DFT results

Within GGA-PBEsol, Hf<sub>8</sub>C<sub>5</sub> [No. 166] is found to have a V/N of 14.9 Å3/atom. Within r2SCAN+rVV10, a nanosheet of MoSeTe [No. 186] (1L nanosheet) is found to have a directionally averaged hole effective mass (harmonic mean) of 0.757 m_0. A neutral O vacancy (site 2 of 3) in NbTi3O8 [Cmmm] (24-atom cell, from the pure elements) was studied in r2SCAN+rVV10 (remark: doubtful: it includes the strain energy of another functional's geometry), where its defect formation energy equals 6.33 eV. Ag substituting for Pd in Pd [Fm-3m] (1 in 27) was studied in vdW-DF-cx, where its electronic density of states near the Fermi level (within about 0.4 eV) equals 1.749 states/eV per atom. A nanosheet of ordered InSe<sub>0.5</sub>S<sub>0.5</sub> [No. 164] (1L nanosheet) was studied in PBE+D3(BJ)-ATM (remark: doubtful), where its ionization potential equals 6.30 eV. AlGaZnO<sub>4</sub> [No. 74] was studied in r2SCAN meta-GGA, where its V/N equals 9.9 Å3/atom. the (010) Nb<sub>2</sub>VSn surface [No. 40] (3.7 Å thick) was studied in PET-OMat-S (machine-learned potential), where its surface energy γ equals 1.91 J m-2. Within GGA-PBE, the (100) surface of Cu2CoO3 [Pmmn] (5.7 Å film) (remark: not the ground state) is found to have a workfunction of 5.85 eV. Within PET-OMAD-S (machine-learned potential), PtPd2Bi3 [R-3c] is found to have a formation energy of -0.31 eV per atom. the (0001) alpha-aluminum(III) oxide surface [No. 167] (6.6 Å thick) was studied in GGA-PBE, where its surface energy γ equals 1.46 J m-2. Measurements on Al2O3 (R-3c) find a mean surface energy of 1 J/m² (from equilibrium with liquid nickel, sessile drop). Within PET-OMAD-S (machine-learned potential), nitrogen replacing carbon in columbium carbide [No. 139] (+1.6% biaxial strain in the (001) plane, 1/16 doping) is found to have a substitution energy of -1.36 eV. Al<sub>3</sub>As<sub>2</sub>Sb [No. 156] was studied in r2SCAN meta-GGA, where its V/N equals 25.0 Å3/atom. Within DFT-LDA, the (100) rutile hafnium(IV) oxide surface (9.6 Å thick) is found to have a CBM depth below vacuum of 3.84 eV. In the lab, HfO2 (phase not stated) shows an electron affinity of 2.7 eV. Within SevenNet-0 (machine-learned potential), a neutral nitrogen interstitial in copper (27-site supercell, all Δμ = 0 relative to the elemental phases) is found to have a defect formation energy of 2.33 eV. Within SevenNet-l3i5 (machine-learned potential), a (111) slab of cuprite (red copper oxide) (7.3 Å thick) is found to have a surface energy γ of 0.81 J m-2. A neutral B interstitial in rock-salt HfN [Fm-3m] (32-atom cell) was studied in GGA-PBEsol, where its electronic density of states near the Fermi level (within about 0.4 eV) equals 0.259 states/eV per atom. The neutral antimony self-interstitial in PbSb2O6-type strontium metaantimonate [No. 162] (27-site supercell) was studied in HSE06 hybrid DFT, where its calculated maximum gap around the Fermi energy equals 2.143 eV, its calculated gap between the highest occupied and lowest unoccupied levels equals 0.028 eV, its net spin magnetisation per cell equals 0.986 μB and its largest on-site spin moment equals 0.078 μB. Measurements on undoped SrSb2O6 (P-31m) find a band gap of 5.0 eV (powder, optical). Within optB88-vdW, LiTa2S4 [P-3m1] is found to have a calculated band-gap energy of 0.00 eV. Within GGA-PBEsol, HfWN<sub>2</sub> [No. 174] is found to have a V/N of 11.4 Å3/atom. W2TaMoGe2Si6 [I4mm] was studied in GGA-PBEsol, where its electronic density of states near the Fermi level (within about 0.4 eV) equals 0.249 states/eV per atom and its mixing energy relative to WMoGeSi<sub>3</sub> and WTaGeSi<sub>3</sub> in the P4mm structure equals 9.806 meV atom⁻¹. YIn3N4 [Pm-3m] was studied in WC, where its electronic density of states near the Fermi level (within about 0.4 eV) equals 0.232 states/eV per atom. A nanosheet of ordered W<sub>0.5</sub>Mo<sub>0.5</sub>Te<sub>2</sub> [No. 12] (2-layer-thick film) was studied in PET-OMat-S+D3(BJ) (machine-learned potential), where its energy of cleavage equals 0.60 J m-2. The (10-10) surface of wurtzite InAs [P63mc] (3.8 Å film) was studied in DFT-LDA, where its CBM depth below vacuum equals 4.08 eV. Measurements on InAs (cubic, F-43m) find an electron affinity of 4.9 eV. Within PBEsol+D3, CaGa<sub>4</sub> [No. 12] (remark: doubtful: it includes the strain energy of another functional's geometry) is found to have a formation energy of -0.42 eV per atom.